{"compound": "Ni₉Ge", "space_group": "Cmmm", "method": "r²SCAN", "bulk modulus B [GPa]": 213}
{"compound": "Ta3AgSi", "space_group": "Pc", "method": "r²SCAN", "density ρ [g/cm3]": 13.36, "energy relative to competing phases [meV atom⁻¹]": 118, "E_coh per atom [eV atom⁻¹]": 6.55, "DOS at EF [per eV per atom]": 0.58}
{"compound": "K₃BaNb₂As₄", "space_group": "Cm", "method": "r²SCAN", "density ρ [g/cm3]": 3.89, "energy relative to competing phases [meV atom⁻¹]": 93, "E_coh per atom [eV atom⁻¹]": 3.64}
{"compound": "α-quartz SiO2", "space_group": "P3221", "method": "PBEsol", "formation energy [eV atom⁻¹]": -2.85, "measured": "formation enthalpy -910.9 kJ/mol, or -3.147 eV/atom (298 K, Kubaschewski thermochemical tables)"}
{"compound": "Nb4V12BeB9", "space_group": "P4/mcc", "method": "r²SCAN", "bulk modulus B [GPa]": 236}
{"compound": "CdGaAsS", "space_group": "R3m", "method": "r²SCAN", "modulus of rigidity (G) [GPa]": 31, "Young's modulus (Y) [GPa]": 80}
{"compound": "CuMgCrTe₃", "space_group": "P3m1", "method": "r2SCAN+rVV10", "formation energy [eV atom⁻¹]": -0.49}
{"compound": "Ba₂SrSc₂O₆", "space_group": "I4/mmm", "method": "r²SCAN", "theoretical energy band gap [eV]": 3.03}
{"compound": "MnCoNi₂Al₂", "space_group": "P4/mmm", "method": "r²SCAN", "density ρ [g/cm3]": 6.65, "energy relative to competing phases [meV atom⁻¹]": 69, "E_coh per atom [eV atom⁻¹]": 4.56, "DOS at EF [per eV per atom]": 0.38}
{"compound": "Sr₃Nb₂O₈", "space_group": "C2/m", "system": "spin-paired calculation", "method": "r2SCANh", "formation energy [eV atom⁻¹]": -3.15}
{"compound": "GaAl₃O₆", "space_group": "P-1", "method": "r²SCAN", "density ρ [g/cm3]": 4.27, "energy relative to competing phases [meV atom⁻¹]": 13, "E_coh per atom [eV atom⁻¹]": 6.06}
{"compound": "HfHO", "space_group": "P4/nmm", "method": "r2SCAN+rVV10", "volume [Å^3/atom]": 10.0}
{"compound": "lithium borocarbide", "space_group": "P6₃/mmc", "method": "AFQMC on cohesion (against r2SCAN)", "ΔE_coh (AFQMC − DFT) [eV atom⁻¹]": -0.09}
{"compound": "MgAuScSiS₄", "space_group": "P1", "method": "r2SCAN+rVV10", "energy relative to competing phases [meV atom⁻¹]": 77, "DOS at EF [per eV per atom]": 0.05}
{"compound": "HoCrO4", "space_group": "P21/c", "method": "r²SCAN", "modulus of rigidity (G) [GPa]": 51, "Young's modulus (Y) [GPa]": 134}
{"compound": "ZrReSi", "space_group": "P-62m", "method": "r²SCAN", "net magnetic moment μ [Bohr magnetons per atom]": 0.00}